DFT results

Task: estimate the r2SCAN result for hexagonal MoP.
Answer: softest optical mode frequency at q = 0 (negative if unstable) 398.8 1/cm, basal-plane ρe-ph at room temperature 12.47 micro-ohm cm, c-axis electron-phonon resistivity at room temperature 9.162 micro-ohm cm, electron-phonon coupling strength λ 0.280 and electron mean free path λ (300 K) 10.63 nm

Q: What does SCAN+rVV10 give for NiGe in P4/nmm?
A: The atomic volume is 12.6 Å³ per atom.
As measured, NiGe (Pnma) has a volume of 13.40 Å³/atom (diffraction).

Q: What does PBEsol give for Ga5AlP4Sb2 in Pmm2?
A: The atomic volume is 22.7 Å³ per atom.

Q: What does r2SCAN give for KAlC2O6 in R-3?
A: The length of lattice vector a is 4.710 Å, the c lattice constant is 17.75 Å, the volumetric mass density is 2.717 g cm⁻³ and the average nearest-neighbor distance ⟨dNN⟩ is 1.490 Å.

Task: estimate the HSE06 result for monoclinic InGa₄AlNP₅ in Cm, No. 8.
Answer: theoretical minimum direct energy gap 0.931 eV

Task: estimate the r2SCAN result for trigonal ordered Sn₀.₅Ge₁.₅C in P3m1, No. 156 (under 2.5 GPa pressure).
Answer: atomic volume 16.6 Å³ per atom

Task: estimate the LDA result for orthorhombic Sr₂AgGa in Amm2, No. 38.
Answer: atomic volume 28.8 Å³ per atom

Task: estimate the HSE06 result for hexagonal CdS.
Answer: theoretical bandgap 2.23 eV
When it is measured, the band gap is 2.42 eV (hexagonal).

Task: estimate the r2SCAN result for CaZn3SeTe3 in R3m.
Answer: atomic volume 30.3 Å³ per atom

Task: estimate the HSE06 result for monoclinic CsLiMgS₂ in C2/m, No. 12.
Answer: volumetric mass density 3.012 g cm⁻³, average nearest-neighbor distance ⟨dNN⟩ 2.659 Å, length of lattice vector a 13.38 Å, lattice parameter b 4.140 Å, c lattice constant 10.43 Å and conventional-cell β 119.4 degrees

Task: estimate the MACE-MPA-0 (machine-learned potential) result for InAsO4 in Cmcm.
Answer: E_f -1.56 eV/atom
Experimentally, InAsO4 (phase not stated) has a formation enthalpy of -233.8 kcal/mol (298 K).

Q: What does DD-r2SCANH+SOC give for HgMg3SeTe3 in Amm2?
A: The theoretical bandgap is 2.05 eV.